How well do first-principles methods describe K6NbAs3O (P213)?

Volume
- lab: 30.59 Å³/atom (293 K, diffraction)
- calculated, r²SCAN+rVV10: 30.02 Å³/atom